Computed values

Within r2SCANh, Bi15InO24 [P1, no. 1] is found to have a mean atomic volume of 18 Å³ per atom.
Within r2SCAN+rVV10, C2N2 (ethanedinitrile) [Pbca, no. 61] is found to have a mean atomic volume of 16 Å³ per atom.
iridarsenite (iridium diarsenide) [P21/c, no. 14] was studied in r2SCAN+rVV10, where its mean atomic volume equals 17 Å³ per atom. When it is measured, the volume is 17.34 Å³/atom (diffraction).
Within DFT (r2SCAN), Ba2Hf7O16 [R-3] is found to have a mean atomic volume of 13 Å³ per atom.
Cu2InS3 [Fdd2, no. 43] was studied in DFT (r2SCAN), where its mean atomic volume equals 20 Å³ per atom.
defect chalcopyrite zinc gallium selenide [I-4, no. 82] was studied in r2SCAN+rVV10, where its mean atomic volume equals 24 Å³ per atom.
Within DFT (r2SCAN), B-Ta2O5 [C2/c] is found to have a mean atomic volume of 12 Å³ per atom. When Ta2O5 (Pmmm) is measured, the volume is 12.73 Å³/atom (diffraction).
Within DFT (r2SCAN), Sm4NiCd [F-43m, no. 216] is found to have a mean atomic volume of 27 Å³ per atom.
AlSe (aluminum monoselenide) [R-3m, no. 166] was studied in vdW-DF3-opt2, where its mean atomic volume equals 25 Å³ per atom.
Within hybrid DFT (HSE06), MgZn3Te4 [I-42m, no. 121] is found to have a mean atomic volume of 30 Å³ per atom.
Within r2SCAN+rVV10, LiGaS2 (lithium gallium sulfide) [I-42d, no. 122] is found to have a mean atomic volume of 20 Å³ per atom. In the lab, LiGaS2 (Pna21) shows a volume of 19.90 Å³/atom (diffraction).
Within DFT (r2SCAN), Sr5Ge2N6 [C2/c] is found to have a mean atomic volume of 17 Å³ per atom.
Within DFT (r2SCAN), MnPt6Sb [Fm-3m, no. 225] is found to have a mean atomic volume of 16 Å³ per atom.
Within DFT (r2SCAN), Cu64O [F-43m] (no spin) is found to have a mean atomic volume of 11 Å³ per atom.
Within DFT (r2SCAN), ZrCo2B2 [I4/mmm, no. 139] is found to have a mean atomic volume of 10 Å³ per atom.
Mg2GeSe4 [Pnma, no. 62] was studied in DFT (r2SCAN), where its mean atomic volume equals 24 Å³ per atom.